Computed values

r²SCAN predicts that Pb2GeSi7 (Imm2) (on the lattice of Sn2GeSi7) has a mean distance to the nearest neighbour of 2.417 Å and a mean distance from the Pb site to its 4 nearest neighbours of 2.599 Å. HSE gives Hf₂MoN (Immm) (remark: doubtful: it includes the strain energy of another functional's geometry) a formation energy of -0.63 eV/atom. r²SCAN predicts that In4AlN5 (R3m) has a volume of 14.5 Å³/atom. DFT-LDA gives Ti₂CuSn (P4/mmm) a formation energy of -0.30 eV/atom. PBEsol+DMFT gives Fe₃GaSi₂ (P6/mmm) (+1.6% biaxial strain in the (0001) plane, other dimensions held) a calculated band gap of 0.00 eV. r²SCAN predicts that MgSnSe₃ (R3̄) has a density of 5.120 g/cm³, a mean distance to the nearest neighbour of 2.669 Å, a lattice constant a of 6.813 Å, a lattice constant c of 18.39 Å and a mean distance from the Sn site to its 6 nearest neighbours of 2.714 Å. BEEF-vdW predicts that HgGeS (P3m1) has a bulk modulus of 12 GPa. MACE-MPA-0 (machine-learned potential) predicts that Ti₃NiPd₂Ge₃ (Amm2) (+1.5% uniaxial strain along [100]) (remark: without LO-TO splitting) has a highest zone-center phonon of 254 cm-1. HSE predicts that CsIrTe2 (P63/mmc) has a calculated band gap of 1.55 eV. N12 gives BeOsSn (I4mm) a volume of 14.2 Å³/atom. HSE predicts that Ru₄Cu₃NiP₄ (P4̄3m) has a bulk modulus of 218 GPa. EV93 predicts that SnMgTe₂ (P3m1) has a calculated band gap of 0.15 eV. HSE predicts that Ta₂NbAsB₂ (Amm2) (on the lattice of Ta2NbAsP2) has a density of states within about 0.2 eV of the Fermi level of 0.510 states/eV per atom. WC gives RbVOCl₄ (C2) a calculated band gap of 1.17 eV. DD-r²SCANH gives TiSi₃C₄ (P4̄m2) (at 8 GPa) a calculated smallest direct gap of 2.215 eV. HSE12 predicts that orthorhombic RuB₂ (+0.5% biaxial strain in the (010) plane) has a density of states within about 0.2 eV of the Fermi level of 0.106 states/eV per atom. r²SCAN gives inverse Heusler Mn2RuSn (F-43m) (-1% biaxial strain in the (111) plane) a magnetic moment of 2.00 μB/atom. SevenNet-0 (machine-learned potential) predicts that CsRb2BiF6 (R3) has a formation energy of -2.66 eV/atom. TPSS predicts that Rb₂Au₂HfS₄ (C222) (on the lattice of Rb2Ag2HfS4) has a calculated smallest direct gap of 1.409 eV. PET-OMat-S (machine-learned potential) gives Sr₃S₂Se (P3̄m1) an elastic constant C44 of 35.90 GPa, a Poisson's ratio (Hill average) of 0.226, a longitudinal speed of sound in a polycrystal of 4.677 km/s, a transverse speed of sound in a polycrystal of 2.784 km/s and an elastic Debye temperature of 298.7 K. DFT-LDA gives ordered Mg₀.₅Cd₀.₅O (Pmmn) (remark: doubtful: it includes the strain energy of another functional's geometry) a formation energy of -2.09 eV/atom. r²SCAN gives Cr3Si-type Nb₃Si a volume of 16.6 Å³/atom. When Nb3Si (Pm-3m) is measured, the volume is 18.79 Å³/atom (diffraction). HSE06+D3(BJ) gives ordered Ga₀.₅Al₀.₅Te₀.₁₂₅Se₀.₈₇₅ (P3m1) (-2% uniaxial strain along [11-20]) a calculated smallest direct gap of 1.755 eV, an energy relative to the unstrained cell of 2.978 meV/atom and a uniaxial stress, positive in tension of -1.992 GPa. WC predicts that MgO (Fm3̄m) (+2.4% biaxial strain in the (110) plane) has a calculated smallest direct gap of 4.281 eV. When unstrained MgO (rock-salt, Fm-3m) is measured, the band gap is 7.8 eV (approximate).